DFT (r2SCAN) run on Pd5Sn (C2/m) finished: heat of formation = -0.4 eV/atom
r2SCAN+rVV10 run on Sn2TeSe6 (C2/m) finished: lattice parameter a = 16.66 Å, b-axis lattice constant = 3.867 Å, c-axis length = 7.734 Å, calculated density = 5.741 g/cc, mean NN distance = 2.724 Å, β (conventional cell) = 103.1 degrees
DFT (r2SCAN) run on trigonal C4NbSi2Ta (P3m1, #156), biaxial ε∥ = -1.5%, (10-10) plane finished: DOS within ~0.2 eV of EF = 0.332 states/eV per atom, E_strain = 7.816 meV/atom, mean in-plane normal stress in the tension-positive convention = -7.000 GPa
DFT-PBEsol run on hexagonal ordered MgTe0.25Se0.75 (P6_3mc, #186) finished: bulk modulus B = 45 GPa
MS0 run on rhombohedral BiCa2O6Ta (R-3, #148) finished: volume = 14 Å3/atom
PET-OMat-S (machine-learned potential) run on monoclinic CsF5K2Rb2 (C2/m, #12), -3% strain along [001], no Poisson relaxation finished: E_strain = 2.741 meV/atom, tension-positive uniaxial stress = -1.255 GPa
DFT-PBEsol run on orthorhombic AuMg3Rh2 (Cmmm, #65) finished: volume = 15 Å3/atom
hybrid DFT (HSE06) run on SnSiO4 (I-4), -1.2% uniaxial strain along [100] finished: calculated minimum direct energy gap = 5.441 eV, E_strain = 0.525 meV/atom, tension-positive uniaxial stress = -0.465 GPa
optB88-vdW run on W4SeTe7 (Cm), +1.6% uniaxial strain along [001] finished: calculated minimum direct energy gap = 0.828 eV
r2SCAN+SOC run on trigonal CaGa2Pd2Sr (P-3m1, #164) finished: volume = 23 Å3/atom
hybrid DFT (HSE06) run on tetragonal Ag3TaZn2 (P4/mmm, #123) finished: DOS within ~0.2 eV of EF = 0.344 states/eV per atom
DFT (r2SCAN) run on tetragonal InLaLi2O4 (I-42m, #121) finished: calculated density = 5.496 g/cc, mean NN distance = 2.060 Å, lattice parameter a = 5.404 Å, c-axis length = 6.861 Å, ⟨dNN⟩ (In site, 4-fold coordination) = 2.067 Å
DFT (r2SCAN) run on orthorhombic LaO4Ta, uniaxial [010] strain of +1% finished: lattice parameter a = 3.950 Å, b-axis lattice constant = 14.86 Å, c-axis length = 5.630 Å, calculated density = 7.715 g/cc, mean NN distance = 2.025 Å, minimum first-shell distance around La = 2.392 Å; vs observed: LaO4Ta (Cmc21): a = 3.931, b = 14.793, c = 5.618 Å (diffraction, on the paper's own axes)
DFT (r2SCAN) run on monoclinic ordered ZnS0.6Te0.4 (C2, #5), uniaxial [010] strain of +1.5% finished: E_strain = 0.861 meV/atom, tension-positive uniaxial stress = 0.818 GPa
DFT-PBEsol run on hexagonal AuC2Nb4Zn (P-6m2, #187) finished: bulk modulus B = 191 GPa
DFT (r2SCAN) run on cubic Ba2NbO6Zr (Fm-3m, #225) finished: DOS within ~0.2 eV of EF = 0.221 states/eV per atom